DFT results

Q: What does DFT-r2SCAN give for SrBi$_{2}$ZrO$_{6}$ in R3, no. 146 (at 8 GPa)?
A: The length of lattice vector a is 5.954 angstrom, the c lattice constant is 14.15 angstrom, the mass per unit volume is 7.946 g/cm^3, the average nearest-neighbour interatomic distance is 2.161 angstrom, the min. O–1NN distance is 2.043 angstrom and the longest O–neighbour distance in the first coordination sphere is 2.365 angstrom.

As measured, PbO2 (Pbcn) has a = 4.948, b = 5.951, c = 5.497 Å (diffraction, on the paper's own axes). As measured, unstrained PbO2 (α, Pbcn) has a density of 9.67 g/cm³.
Task: estimate the DFT-r2SCAN result for alpha-PbO$_{2}$ in Pbcn, no. 60 (+0.5% [100] uniaxial strain).
Answer: length of lattice vector a 5.071 angstrom, b-axis length 5.934 angstrom, c lattice constant 5.468 angstrom, mass per unit volume 9.657 g/cm^3, average nearest-neighbour interatomic distance 2.137 angstrom and min. O–1NN distance 2.137 angstrom

Q: What does DFT-PBEsol give for CuCrO$_{2}$ in Cmcm, no. 63?
A: The length of lattice vector a is 2.958 angstrom, the b-axis length is 4.923 angstrom, the c lattice constant is 11.49 angstrom, the mass per unit volume is 5.856 g/cm^3 and the average nearest-neighbour interatomic distance is 1.868 angstrom.

Task: estimate the DFT-r2SCAN result for Sc$_{2}$SnAs in R$\bar{3}$m, no. 166.
Answer: length of lattice vector a 3.788 angstrom, c lattice constant 21.95 angstrom, mass per unit volume 5.179 g/cm^3 and average nearest-neighbour interatomic distance 2.770 angstrom

In the lab, SiO2 (I-42d) shows a = 5.07, c = 7.17 Å (β-cristobalite). In the lab, SiO2 (phase not stated) shows a density of 2.65 g/cm³ (crystalline).
Q: What does DFT-r2SCAN give for β-cristobalite SiO$_{2}$ in I$\bar{4}$2d, no. 122?
A: The length of lattice vector a is 4.962 angstrom, the c lattice constant is 7.325 angstrom, the mass per unit volume is 2.213 g/cm^3, the average nearest-neighbour interatomic distance is 1.613 angstrom and the average distance from Si to its 4 nearest neighbors is 1.613 angstrom.

Task: estimate the DFT-r2SCAN result for Ga2NP in R3m (-3% biaxial strain in the (0001) plane).
Answer: length of lattice vector a 3.418 angstrom, c lattice constant 35.28 angstrom, mass per unit volume 5.146 g/cm^3, average nearest-neighbour interatomic distance 2.065 angstrom, min. P–1NN distance 2.224 angstrom and longest P–neighbour distance in the first coordination sphere 2.348 angstrom

In the lab, unstrained C (diamond, Fd-3m) shows a = 3.56 Å (298 K) and a density of 3.52 g/cm³ (300 K).
Q: What does DFT-r2SCAN give for C in Fd-3m (-1.2% uniaxial strain along [111])?
A: The length of lattice vector a is 3.550 angstrom, the mass per unit volume is 3.565 g/cm^3, the average nearest-neighbour interatomic distance is 1.526 angstrom, the min. C–1NN distance is 1.526 angstrom, the longest C–neighbour distance in the first coordination sphere is 1.541 angstrom and the average lateral strain is 0.057 %.

Task: estimate the DFT-r2SCAN result for Ca$_{4}$SeTe$_{3}$ in Cmmm, no. 65.
Answer: length of lattice vector a 8.878 angstrom, b-axis length 12.54 angstrom, c lattice constant 4.434 angstrom, mass per unit volume 4.184 g/cm^3, average nearest-neighbour interatomic distance 3.101 angstrom and min. Te–1NN distance 3.138 angstrom

Task: estimate the DFT-r2SCAN result for CdIn$_{2}$GeSbAs$_{3}$ in Cm, no. 8.
Answer: length of lattice vector a 8.711 angstrom, b-axis length 8.717 angstrom, c lattice constant 7.369 angstrom, mass per unit volume 5.560 g/cm^3, average nearest-neighbour interatomic distance 2.549 angstrom and β (conventional cell) 125.6 deg

Experimentally, BaTe (Fm-3m) has a = 6.99 Å (powder, X-ray diffraction) and a density of 5.13 g/cm³ (298 K).
Task: estimate the DFT-r2SCAN result for rock salt BaTe.
Answer: length of lattice vector a 7.063 angstrom, mass per unit volume 4.995 g/cm^3, average nearest-neighbour interatomic distance 3.531 angstrom and average distance from Ba to its 6 nearest neighbors 3.531 angstrom

Task: estimate the DFT-r2SCAN result for Cs$_{2}$SeF$_{4}$Cl$_{2}$ in I4/m, no. 87.
Answer: length of lattice vector a 7.312 angstrom, c lattice constant 9.761 angstrom, mass per unit volume 3.129 g/cm^3 and average nearest-neighbour interatomic distance 2.287 angstrom

Measurements on CaSnO3 (perovskite type, Pnma) find a density of 5.572 g/cm³ (X-ray cell volume).
Task: estimate the DFT-HSE06 result for post-perovskite CaSnO$_{3}$.
Answer: length of lattice vector a 3.120 angstrom, b-axis length 10.37 angstrom, c lattice constant 7.525 angstrom, mass per unit volume 5.643 g/cm^3, average nearest-neighbour interatomic distance 2.120 angstrom and average distance from Ca to its 8 nearest neighbors 2.483 angstrom